* tetragonal Cs4TlICl4 (I4/m): r²SCAN+SOC calculated VBM–CBM gap 3.30 eV
* AlInO2 (I4mm), +2% uniaxial strain along [110]: DD-r²SCANH calculated VBM–CBM gap 4.17 eV
* orthorhombic MgCd2S2Se (Imm2), pressure: 3 GPa: DFT (r2SCAN) V/N 24.4 Å^3/atom
* cubic CsNa2As (Fm-3m): DFT (PBEsol) m_h* (harmonic average over directions) 0.194 m0, shear modulus (VRH average) 5.11 GPa, E_VRH 14.18 GPa, elastic constant C11 42.17 GPa, elastic constant C12 10.64 GPa
* trigonal CaMgAu2In2 (P-3m1): DFT (PBEsol) DOS within ~0.2 eV of E_F 0.399 states/eV per atom, shear modulus (VRH average) 19.05 GPa, E_VRH 51.58 GPa, elastic constant C11 130.8 GPa, elastic constant C12 91.79 GPa, elastic constant C13 38.92 GPa
* 2H-CdI2: r²SCAN+rVV10 V/N 36.2 Å^3/atom [measured: CdI2 (P3m1): volume = 35.47 Å³/atom (diffraction)]
* CsCl-type CsI (Pm-3m): DFT (PBEsol) calculated lowest direct band-gap energy E_dir 3.931 eV [measured: band gap = 6.4 eV (B2 (CsCl type), at zero pressure)]
* L11 AuCu: r²SCAN+D3(BJ)-ATM formation enthalpy 0.04 eV/atom [measured: AuCu (P4/mmm): formation enthalpy = -17.99 kJ/mol, or -0.09323 eV/atom (320 K, liquid tin solution calorimetry)]
* monoclinic Ca3AlGaAs4 (C2): DFT (PBEsol) (remark: doubtful) average ε_∞ 11.00, directionally averaged long-wavelength refractive index 3.316
* monoclinic Pb2Sn2S3Te (Cm): MACE-MPA-0 (machine-learned potential) V/N 28.6 Å^3/atom
* orthorhombic Sn2CN4 (Aea2): rev-vdW-DF2 calculated lowest direct band-gap energy E_dir 1.776 eV
* trigonal AgPd (P3m1): r²SCAN+SOC DOS within ~0.2 eV of E_F 0.668 states/eV per atom, mean Fermi speed 4.633 10⁵ m/s
* monoclinic Ca2Ge4AsP3 (Pm), [010]–[001] shear strain: +2.25%: r²SCAN+rVV10 calculated VBM–CBM gap 0.00 eV
* orthorhombic In6P3As2Sb (Pmm2): DFT (PBEsol) formation enthalpy -0.16 eV/atom
* hexagonal TiMoS2Te2 (P-6m2): r²SCAN+rVV10 DOS within ~0.2 eV of E_F 0.683 states/eV per atom, spin polarization near the Fermi level 25.45 %, maximum local spin moment 0.114 μ_B
* tetragonal VNO (I41md): optB88-vdW m_h* (harmonic average over directions) 0.366 m0